Computed values

1. AuAg2AsO4 (space group I-42m, no. 121): SevenNet-l3i5 (machine-learned potential) (remark: without LO-TO splitting) highest-frequency Γ mode without LO–TO splitting 692 1/cm
2. CaBaZr2O6 (space group P4mm, no. 99): rigid-ion Morse (force field) (remark: doubtful; without LO-TO splitting) highest-frequency Γ mode without LO–TO splitting 923 1/cm
3. La2ScGaO6 (space group P21/c, no. 14): PBEsol (remark: without LO-TO splitting) highest-frequency Γ mode without LO–TO splitting 673 1/cm
4. CsCl-type LaHg (space group Pm-3m, no. 221): MACE-MPA-0 (machine-learned potential) (remark: without LO-TO splitting) highest-frequency Γ mode without LO–TO splitting 72 1/cm
5. ZrPtSi (space group Pnma, no. 62): PBEsol (remark: without LO-TO splitting) highest-frequency Γ mode without LO–TO splitting 384 1/cm
6. BN, sheet, +1% biaxial strain in its plane: non-SCC DFTB+LJ (tight binding) (remark: without LO-TO splitting) highest-frequency Γ mode without LO–TO splitting 1336 1/cm
7. IrPt (space group R-3m, no. 166), -1.5% (10-10) biaxial strain: PBEsol (remark: without LO-TO splitting) highest-frequency Γ mode without LO–TO splitting 218 1/cm
8. Ge3Si (space group P3m1, no. 156): PBEsol (remark: without LO-TO splitting) highest-frequency Γ mode without LO–TO splitting 399 1/cm
9. SnSi3 (space group P-4m2, no. 115): GFN1-xTB (tight binding) (remark: without LO-TO splitting) highest-frequency Γ mode without LO–TO splitting 455 1/cm
10. NiPtAg2Au4 (space group P4/mmm): PET-OMat-S (machine-learned potential) (remark: without LO-TO splitting) highest-frequency Γ mode without LO–TO splitting 180 1/cm
11. ZrAl (space group P4/mmm, no. 123): SevenNet-l3i5 (machine-learned potential) (remark: without LO-TO splitting) highest-frequency Γ mode without LO–TO splitting 281 1/cm
12. ThAu2Al2 (space group P4/nmm, no. 129), +0.75% (110) biaxial strain: PBEsol (remark: without LO-TO splitting) highest-frequency Γ mode without LO–TO splitting 342 1/cm
13. LuCuNI (space group P3m1, no. 156): PBE (remark: without LO-TO splitting) highest-frequency Γ mode without LO–TO splitting 555 1/cm
14. MgZnO2 (space group R-3m): PBEsol (remark: without LO-TO splitting) highest-frequency Γ mode without LO–TO splitting 535 1/cm
15. CdGePBi (space group R3m, no. 160): rev-vdW-DF2 (remark: without LO-TO splitting) highest-frequency Γ mode without LO–TO splitting 370 1/cm
16. HfCrFe2 (space group P4/mmm), -3.6% uniaxial strain along [001]: PW91 (remark: without LO-TO splitting) highest-frequency Γ mode without LO–TO splitting 285 1/cm
17. Cr3TaCN3 (space group P3m1, no. 156), uniaxial strain ε = -1.6% along [0001]: PET-MAD-S 1.6 (machine-learned potential) (remark: without LO-TO splitting) highest-frequency Γ mode without LO–TO splitting 735 1/cm
18. AlGaP2 (space group P-4m2, no. 115): GFN1-xTB (tight binding) (remark: without LO-TO splitting) highest-frequency Γ mode without LO–TO splitting 369 1/cm
19. Pt2GeSi2 (space group I4/mmm, no. 139): MACE-MPA-0 (machine-learned potential) (remark: doubtful: it relaxed to a cell whose proportions differ from the given one's by over 8%; without LO-TO splitting) highest-frequency Γ mode without LO–TO splitting 422 1/cm
20. hafnium silicon telluride, 2D sheet, biaxially strained in plane by +1%: r2SCAN (remark: without LO-TO splitting) highest-frequency Γ mode without LO–TO splitting 329 1/cm
21. galena (PbS) (space group Fm-3m): PBE (remark: without LO-TO splitting) highest-frequency Γ mode without LO–TO splitting 54 1/cm; vs observed: highest zone-centre phonon = 65.04 cm⁻¹ (300 K, zone-centre TO phonon)
22. HfZrTiN3 (space group P3m1, no. 156): PET-OMAD-S (machine-learned potential) (remark: without LO-TO splitting) highest-frequency Γ mode without LO–TO splitting 558 1/cm
23. Al4TeSeS2 (space group P3m1, no. 156): r2SCAN+D3(BJ) (remark: without LO-TO splitting) highest-frequency Γ mode without LO–TO splitting 471 1/cm
24. WMoS3Te (space group P3m1, no. 156), +1.5% (0001) biaxial strain: PBE+D3(BJ) (remark: without LO-TO splitting) highest-frequency Γ mode without LO–TO splitting 441 1/cm